{"compound": "KRbSnCl₆", "space_group": "P3m1, trigonal", "method": "SOGGA", "volume [Å³ per atom]": 28.5}
{"compound": "Sn5Se4Te", "space_group": "I4/mmm", "method": "DFT (PBEsol)", "volume [Å³ per atom]": 27.3}
{"compound": "scandia", "space_group": "Pbcn, orthorhombic", "method": "r2SCAN meta-GGA", "volume [Å³ per atom]": 11.3, "measured": "Sc2O3 (Ia-3): volume = 11.80 Å³/atom (diffraction)"}
{"compound": "LiRuF₆", "space_group": "P312, trigonal", "system": "+1% biaxial strain parallel to (112̄0)", "method": "r2SCAN meta-GGA", "volume [Å³ per atom]": 12.0}
{"compound": "La₂LuY₃Bi₆", "space_group": "C2/m, monoclinic", "method": "DFT (PBEsol)", "volume [Å³ per atom]": 31.7}
{"compound": "AlB2-type HfB2", "space_group": "P6/mmm", "method": "PET-MAD-S 1.6 (machine-learned potential)", "volume [Å³ per atom]": 9.8, "measured": "volume = 9.90 Å³/atom (diffraction)"}
{"compound": "CuSn₂Sb", "space_group": "R3m, rhombohedral", "method": "DFT (PBEsol)", "volume [Å³ per atom]": 23.7}
{"compound": "Cd₄SbAsI₂", "space_group": "I4̄, tetragonal", "method": "AM05", "volume [Å³ per atom]": 35.6}
{"compound": "tungsten thiotetrachloride", "space_group": "P1̄, triclinic", "method": "rVV10", "volume [Å³ per atom]": 25.6, "measured": "volume = 26.27 Å³/atom (diffraction)"}
{"compound": "TaTiSi₂C₄", "space_group": "P3m1, trigonal", "method": "PET-OMAD-S (machine-learned potential)", "volume [Å³ per atom]": 12.0}
{"compound": "GeSi₃", "space_group": "P6̄m2, hexagonal", "method": "PET-MAD-S 1.6 (machine-learned potential)", "volume [Å³ per atom]": 20.8}
{"compound": "Ni2Ga2Al", "space_group": "P-3m1", "method": "r2SCAN meta-GGA", "volume [Å³ per atom]": 13.5}